First-principles data

According to HLE17, MgInF5 (C2/c, #15) has a calculated E_g^dir of 5.879 eV. At the PBEsol level, Zn2PN3 (Cmce, #64) shows a calculated E_g^dir of 1.650 eV. At the r2SCAN0 level, LiAg2SbSe4 (I-4, #82) shows a calculated E_g^dir of 2.203 eV. At the r2SCAN level, cesium silver bismuth chloride double perovskite shows a calculated E_g^dir of 3.168 eV. At the PBEsol level, La2TiGeO7 (Cmc21) (+1.5% shear strain between [001] and [100]) shows a calculated E_g^dir of 2.724 eV. According to rev-vdW-DF2, hydrogen bromide phase III (-1.2% (001) biaxial strain) has a calculated E_g^dir of 4.396 eV. At the r2SCAN level, cubic perovskite PTO shows a calculated E_g^dir of 1.964 eV. At the r2SCAN level, Mg2Zn2S3Te (R3m, #160) shows a calculated E_g^dir of 0.792 eV. At the vdW-DF2 level, magnesium zirconate (MgZrO3) (P4mm, #99) (cell parameters taken from MgTiO3) shows a calculated E_g^dir of 2.677 eV. According to BEEF-vdW, mercurous iodide (HgI) (I4/mmm, #139) has a calculated E_g^dir of 1.823 eV. According to M06-HF, SrPtO3 (P6_322, #182) has a calculated E_g^dir of 10.84 eV. Experimentally, Bi2S3 (Pnma) has a smallest direct gap of 1.7 eV (electrodeposited film). According to r2SCAN, bismuth(III) sulfide (Bi2S3) (P2_1/m, #11) has a calculated E_g^dir of 1.565 eV. According to LDA, InCuTiCl6 (P312, #149) (+0.75% (0001) biaxial strain) has a calculated E_g^dir of 0.593 eV. According to r2SCAN+rVV10, PbSnSeTe (P6_3mc, #186) has a calculated E_g^dir of 0.976 eV. According to HSE06, HgZn4Te5 (R3m, #160) (+2% strain applied along the [0001] axis) has a calculated E_g^dir of 1.160 eV. At the HSE06 level, Sr3Lu2O5Te (P4/mmm, #123) (cell parameters taken from Sr3Sc2O5Te) shows a calculated E_g^dir of 3.211 eV, an elastic stiffness coefficient c11 of 124.2 GPa, an elastic stiffness coefficient c12 of 222.2 GPa, an elastic stiffness coefficient c13 of 82.69 GPa, an elastic stiffness coefficient c33 of 130.9 GPa and an elastic stiffness coefficient c44 of 38.15 GPa. At the HSE06 level, Zn4SSe3 (Amm2, #38) (-0.5% strain applied along the [010] axis) shows a calculated E_g^dir of 2.544 eV. According to PBEsol+D3(BJ), C3H6N10O3 (P1, #1) (at a pressure of 8 GPa) has a calculated E_g^dir of 1.428 eV. In the lab, unstrained In6S7 (P21/m) shows a band gap of 0.64 eV (single crystal, electrical conductivity and Hall coefficient against temperature). According to HSE06, hexaindium heptasulfide (In6S7) (P2_1/m, #11) (-2.25% (010) biaxial strain, out-of-plane dimension fixed) has a calculated E_g^dir of 0.559 eV. According to HSE06+D3, Ga5Al3TeSe7 (P3m1, #156) (-1.5% (0001) biaxial strain) has a calculated E_g^dir of 1.414 eV, an E_strained − E_unstrained of 4.094 meV per atom and a ⟨σ_∥⟩ (tension positive) of -1.867 GPa. According to HSE06, Mg4HgS2Te3 (Cm, #8) (cell parameters taken from Cd4HgS2Te3) has a calculated E_g^dir of 1.933 eV. According to TPSSh, Zn2HgSe2Te (Cm, #8) has a calculated E_g^dir of 1.118 eV. According to rVV10, C8H26Al2N4 (P-1, #2) (at a pressure of 4.5 GPa) has a calculated E_g^dir of 3.799 eV. According to HISS, silver bifluoride (AgHF2) (P6_3/mmc, #194) (+2.4% (0001) biaxial strain, out-of-plane dimension fixed) has a calculated E_g^dir of 4.751 eV, an E_strained − E_unstrained of 3.672 meV per atom and a ⟨σ_∥⟩ (tension positive) of 1.599 GPa. In experiments on unstrained Cu2CdSnS4 (tetragonal, I-42m), the band gap is 1.4 eV. According to HSE06, copper cadmium tin sulfide (Cu2CdSnS4) (Pmm2, #25) (cell parameters taken from Cu2CdSnSe4) has a calculated E_g^dir of 0.312 eV. According to HSE06, barium hexaboride (BaB6) (Pm-3m, #221) (remark: doubtful) has a calculated E_g^dir of 0.437 eV. According to r2SCAN, MgAl2ZrO6 (P-3m1, #164) has a calculated E_g^dir of 2.051 eV. According to HSE06+D3(BJ), C12H24N2S2 (P-1) has a calculated E_g^dir of 3.170 eV. At the M05-2X level, Mo3S4Se2 (Cm) (+3% biaxial strain in the (001) plane) shows a calculated E_g^dir of 4.108 eV. According to WC, CdPb3S3Se (R3m) has a calculated E_g^dir of 0.660 eV. According to evGW@r2SCAN, C3H5NTe2 (P-1, #2) (at a pressure of 1 GPa) has a calculated E_g^dir of 4.123 eV. Experimentally, HgS (F-43m) has an optical gap of 0.54 eV (film, absorption edge from transmission and reflection). At the HSE06 level, β-HgS (F-43m) shows a calculated E_g^dir of 0.413 eV.